First-principles data

GeZnSSe (P$\bar{6}$m2) | r2SCAN+rVV10 | theoretical direct gap E$_{g}$,dir 0.570 eV
GeSiO$_{4}$ (I$\bar{4}$), (001) plane strained biaxially by +2.25% | PBE | theoretical direct gap E$_{g}$,dir 4.577 eV
zirconium disulfide (P4$_{2}$/nmc) | r2SCAN | theoretical direct gap E$_{g}$,dir 1.199 eV
Al$_{3}$GaIn$_{2}$N$_{6}$ (Cm) | HSE06@PBE | theoretical direct gap E$_{g}$,dir 2.550 eV
Ga$_{6}$P$_{4}$SbAs (Pm), (001) plane strained biaxially by -3.6% | PBEsol (remark: doubtful: the gap is so narrow that the bands may be crossed or inverted) | theoretical direct gap E$_{g}$,dir 0.131 eV
strontium peroxide (I4/mmm) | GW (G₀W₀@PBE) | theoretical direct gap E$_{g}$,dir 5.118 eV
Sn$_{3}$SiC$_{4}$ (P$\bar{4}$3m), (001) plane strained biaxially by +2.4% | GLLB-SC | theoretical direct gap E$_{g}$,dir 2.074 eV
Ge$_{5}$Si (P3m1) | PBE0 | theoretical direct gap E$_{g}$,dir 1.312 eV
AlB3N4 (P-4m2), -3% biaxial strain in the (110) plane | PBE | theoretical direct gap E$_{g}$,dir 3.184 eV
cubic lithium bismuthide, under uniaxial strain of -0.75% in the [111] direction | PBEsol0 | theoretical direct gap E$_{g}$,dir 2.273 eV
β-silicon nitride (P6$_{3}$/m), under 7.5 GPa | GFN1-xTB (tight binding) | theoretical direct gap E$_{g}$,dir 5.433 eV [lab value: Si3N4 (cubic spinel, Fd-3m) at ambient pressure: band gap 4.8 eV (powder, soft X-ray absorption and emission spectroscopy)]
SiGe (R$\bar{3}$m), (11$\bar{2}$0) plane strained biaxially by -1.5% | GW (G₀W₀@PBE) | theoretical direct gap E$_{g}$,dir 1.438 eV